DFT results

According to r²SCAN, Au (Fm-3m) (-2.25% biaxial strain in the (001) plane) has a density of states within about 0.2 eV of the Fermi energy of 0.268 states/eV per atom, an average Fermi velocity of 14.33 10⁵ m/s and a mean in-plane stress σ∥ (positive = tensile) of -1.692 GPa.
According to r²SCAN, Fe2OSe (R-3m) (remark: doubtful: it includes the strain energy of another functional's geometry) has a ΔEf of -0.52 eV/atom.
According to PET-OMat-S (machine-learned potential), orthorhombic ordered GaP₀.₇₅As₀.₂₅ (Amm2) has a mean atomic volume of 21.6 Å3/atom.
At the HSE06@PBE level, trigonal BaZrS₃ (barium zirconium sulfide) (P3m1) shows a calculated minimum vertical band gap of 2.538 eV. As measured, BaZrS3 (Pnma) has a band gap of 1.92 eV (single crystal, 295 K, band-to-band photoluminescence).
According to GGA-PBEsol, tetragonal barium tin hafnium oxide (BaSnHf₂O₆) (P4/mmm) (remark: doubtful) has a hole effective mass mh* harmonically averaged over directions of 0.838 m_e.
According to GGA-PBE, rock-salt lead selenide (Fm3̄m) has a mass density of 7.927 g/cm^3, a mean nearest-neighbour distance of 3.106 Å, an a-axis lattice constant of 6.213 Å and an average distance from the Se site to its 6 nearest neighbors of 3.106 Å. When PbSe (Fm-3m) is measured, the density is 8.15 g/cm³ (cubic) and a = 6.127 Å (NaCl type, 300 K).
At the r²SCAN level, monoclinic hafnium titanium niobium nitride (Hf₂Ti₃NbN₆) (C2/m) (+2% biaxial strain in (001), no Poisson relaxation) shows a density of states within about 0.4 eV of the Fermi energy of 0.430 states/eV per atom, an elastic strain energy of 17.01 meV per atom and a mean in-plane stress σ∥ (positive = tensile) of 12.72 GPa.
According to GGA-PBEsol, Ag2CuSn (Pmm2) has a mean atomic volume of 16.8 Å3/atom.
At the RPBE level, a sheet of VSnSe3S (+0.8% biaxial strain in its plane) shows a magnetic moment per atom of 0.15 μ_B/atom.
According to PET-OMat-S (machine-learned potential), monoclinic Ca₄SbNbS₈ (C2/m) has a lowest zone-center optical phonon frequency (negative if imaginary) of -123.0 cm⁻¹.
At the PBE+D3 level, tiemannite (mercury selenide) ((001) biaxial strain, ε = +4.5%) (remark: without LO-TO splitting) shows a highest optical phonon frequency at Γ of 126 cm⁻¹. As measured, unstrained HgSe (F-43m) has a highest zone-centre phonon of 133 cm⁻¹ (90 K, Raman scattering).
According to GGA-PBEsol, hexagonal TiMoCo₆ intermetallic (P6̄m2) has a ΔEf of -0.21 eV/atom.
At the r²SCAN level, cubic ordered Mg₀.₇₅Zn₀.₂₅O (Pm3̄m) ((001) biaxial strain, ε = +2%) (remark: doubtful; without LO-TO splitting) shows a highest optical phonon frequency at Γ of 559 cm⁻¹.
According to LDA, alpha-zirconium (P6₃/mmc) ((0001) biaxial strain, ε = -2.4%) has a density of states within about 0.2 eV of the Fermi energy of 1.081 states/eV per atom, an average Fermi velocity of 3.481 10⁵ m/s and a mean in-plane stress σ∥ (positive = tensile) of -3.025 GPa.
According to MS2, monoclinic sodium silver indium sulfide (NaAgIn₂S₄) (C2/m) has a calculated energy band gap of 1.34 eV.
At the GGA-PBEsol level, Ni8Ge3Si (P-6m2) shows a density of states within about 0.4 eV of the Fermi energy of 0.548 states/eV per atom.
At the GGA-PBE level, tetragonal silver strontium nitride (AgSrN) (P4₂/mmc) shows an isotropic shear modulus μ (Hill approximation) of 34.11 GPa, a modulus of elasticity (Hill average) of 87.69 GPa, an elastic stiffness c11 of 170.6 GPa, an elastic stiffness c12 of 41.70 GPa, an elastic stiffness c13 of 32.11 GPa and an elastic stiffness c33 of 90.31 GPa.
At the LDA level, CrPS4 (C2/m) (-1.5% biaxial strain in the (001) plane) shows a maximum site-projected spin moment of 2.999 μB, an elastic strain energy of 3.715 meV per atom and a mean in-plane stress σ∥ (positive = tensile) of -2.154 GPa. In the lab, CrPS4 (C2/m) shows an ordered moment of 2.8 μB (for Cr, give or take 0.1, at 3 K, by neutron diffraction, on a powder).
At the PW91 level, rhombohedral CuAlO₂ (cuprous aluminate) (R3m) (remark: doubtful) shows a density of states within about 0.2 eV of the Fermi energy of 0.288 states/eV per atom.
According to PET-MAD-S 1.6 (machine-learned potential), PdPtSbPb (P3m1) (remark: without LO-TO splitting) has a highest optical phonon frequency at Γ of 188 cm⁻¹.
According to LDA, In2SbI (P-6m2) has a mean atomic volume of 35.5 Å3/atom.
At the PET-MAD-S 1.6+D3(BJ) (machine-learned potential) level, rhombohedral lead magnesium iodide (PbMg₂I₆) (R3m) (-2.4% [0001] uniaxial strain) shows a mean atomic volume of 35.8 Å3/atom.
According to GGA-PBEsol, Al3Ta3N8 (Pm) (remark: doubtful) has a me* of 2.71 m_e.
According to r²SCAN, orthorhombic LaAu intermetallic (Cmcm) ((001) biaxial strain, ε = -0.5%) has a lowest zone-center optical phonon frequency (negative if imaginary) of 61.02 cm⁻¹.